DFT results

C₂₄H₂₈B₂N₁₆O₂Sr (space group P1̄, no. 2) | r2SCAN+rVV10 | stiffness coefficient c11: 16.1 GPa | stiffness coefficient c12: 8.1 GPa | stiffness coefficient c13: 12.4 GPa | stiffness coefficient c22: 19.4 GPa | stiffness coefficient c23: 11.5 GPa | stiffness coefficient c33: 27.0 GPa
C₉H₃BrOS₂ (space group P1̄, no. 2) | r2SCAN+rVV10 | ΔHf: 0.07 eV atom⁻¹
IrCo₄Ti (space group F4̄3m, no. 216) | DFT (r2SCAN) | ΔHf: -0.24 eV atom⁻¹
In₂PoSe₂ (space group I4₁md, no. 109) | r2SCAN+rVV10 | computed SOC-corrected minimum direct gap: 1.09 eV
Mn₅Ti₄Hf (space group P4/mmm, no. 123) | DFT (r2SCAN) | modulus of the Hf atomic spin moment with SO coupling: 0.53 μ_B | modulus of the Ti atomic spin moment with SO coupling: 0.90 μ_B | net spin moment with SOC: 7.03 μB per formula unit
C₁₈H₃₀Cl₂O₂P₂PtS₂ (space group P1̄, no. 2) | hybrid DFT (HSE06) | computed minimum vertical gap between the valence and conduction bands: 3.90 eV | bandgap calculated with spin–orbit coupling (SOC): 3.86 eV | computed SOC-corrected minimum direct gap: 3.94 eV
Zn₂NaRb₇O₆ (space group P1̄, no. 2) | DFT (r2SCAN) | effective hole mass along a direction tilted 5° from the c axis: 15 m0 | mh* (8° from a*): 34 m0
Pt₇Ni₅ (space group Pm, no. 6) | DFT (r2SCAN) | computed band gap Eg: 0.00 eV
Sn₂CuLa₆ (space group P6̄2m, no. 189) | DFT (r2SCAN) | mean Bader charge on lanthanum atoms: 0.91 e | mean Bader charge on copper atoms: -1.63 e | mean Bader charge on tin atoms: -1.92 e
NiLaSi₂ (space group R3̄m, no. 166) | DFT (r2SCAN) (remark: metallic, and in good metals electrons carry most of the heat) | carrier thermal conductivity at 300 K according to the Wiedemann–Franz law: 38 W/m·K | Pugh ratio (K/G): 1.75 | longitudinal elastic wave velocity (vl): 5.96 km/s | sound velocity vT (shear mode): 3.40 km/s | average sound speed v_avg: 3.77 km/s | TD: 427 K | amorphous limit of the lattice thermal conductivity: 1.0 W/m·K; vs experiment: NiLaSi2 (Cmcm): Debye temperature 451 K (calorimetric, low-temperature heat capacity)
BiSiSe₃ (space group R3̄, no. 148) | r2SCAN+rVV10 | effective mass of conduction electrons within the a–b plane: 0.16 m0 | c-axis electron effective mass: 0.53 m0
Ag₄MgCa₅ (space group P4/mmm, no. 123) | DFT (r2SCAN) | DOS at the Fermi level: 0.90 per eV per atom
Au₆Pd₅Ti (space group Cmmm, no. 65) | DFT (r2SCAN) | Ti 3d partial density of states at the Fermi level per eV per Ti atom: 1.18 | Pd 4d partial density of states at the Fermi level per eV per Pd atom: 0.41 | Au 5d partial density of states at the Fermi level per eV per Au atom: 0.12
PbYb₃O (space group Pm3̄m, no. 221) | DFT (r2SCAN) | Yb 5d partial density of states at the Fermi level per eV per Yb atom: 0.046 | Yb 4f partial density of states at the Fermi level per eV per Yb atom: 0.42 | Pb 6s partial density of states at the Fermi level per eV per Pb atom: 0.002 | Pb 6p partial density of states at the Fermi level per eV per Pb atom: 0.019 | O 2p partial density of states at the Fermi level per eV per O atom: 0.010
TlAcSe₂O₈ (space group C2/m, no. 12) | r2SCAN with spin–orbit coupling | VB spin splitting: 0.00 meV | spin-splitting parameter α of the valence band: 0.00 eV Å | conduction band spin-splitting energy: 0.00 meV | k-linear conduction-band spin-splitting coefficient: 0.00 eV Å
NbTi₃Hf₄ (space group Pmm2, no. 25) | DFT (r2SCAN) | bare Drude plasma energy: 2.69 eV | lowest bare plasma energy over all polarisations: 2.42 eV | lowest-energy plasmon: 8.28 eV | localized surface plasmon resonance quality factor −ε1/ε2 at 633 nm: 0.09 | solar absorptance αs (opaque): 39 % | visible light transmission (VLT) through a 10 nm film: 17 %
Ba₂OBrF (space group P3m1, no. 156) | r2SCAN+rVV10 | volume per atom: 26.0 Å^3/atom
SnRh₃ (space group P6₃/mmc, no. 194) | DFT (r2SCAN) | shortest Rh–Rh distance: 2.73 Å | nearest-neighbour bond length d(Rh–Sn): 2.78 Å
TiCs₂Se₃ (space group C2/m, no. 12) | hybrid DFT (HSE06) | computed band gap Eg: 2.09 eV
Nb2CoZn3 (space group P63/mmc) | DFT (r2SCAN) | d(log moment)/d(log volume): 1.04 | bulk modulus: 163 GPa
Au₅Cu₄Mn (space group P4/mmm, no. 123) | DFT (r2SCAN) | magnetisation μ0M: 0.34 T | spin polarization ratio at the Fermi level: -7 %
VFeLi₄Te₂O₁₂ (space group P1, no. 1) | r2SCAN+U | electron DOS effective mass: 4.0 m0 | 300 K effective density of conduction-band states NC: 2e+20 cm⁻³ | spacing of the two lowest conduction bands in the spin channel of the CBM: 0.13 eV | hole effective mass mh*: 7.5 m0 | effective hole mass for density of states calculations: 8.2 m0 | hole effective density of states (Nv) at 300 K: 5.8e+20 cm⁻³
VCdBr₄ (space group C2/m, no. 12) | hybrid DFT (HSE06) | computed band gap Eg: 3.13 eV
Zn₄CuMg₅ (space group P4/mmm, no. 123) | DFT (r2SCAN) | Cu 3d electron count per atom (filled states): 9.9 | occupied Cu 3d band centre relative to EF: -3.31 eV | Zn 3d electron count per atom (filled states): 10 | occupied Zn 3d band centre relative to EF: -7.72 eV